YSc2PbN (P4/mmm)
functional: r²SCAN
calculated density: 6.83 g cm⁻³
cohesive energy E_c: 5.10 eV atom⁻¹
density of states at the Fermi level: 0.689 per eV per atom

(40-1) V2O5 surface (C2/m)
functional: r²SCAN+U+rVV10
surface energy: 0.48 J m-2

kusachiite (Bi2CuO4)
functional: r²SCAN
maximum local moment m_max: 0.62 μB
saturation magnetisation μ_0M_s: 0.00 T
lowest energy among non-FM spin configurations, referenced to FM: -11 meV per magnetic atom
measured: ordered moment = 0.85 μB (for Cu, by neutron diffraction)

RaGeSi5N8 (Pmn21)
functional: HSE
volume per atom: 12.4 A^3/atom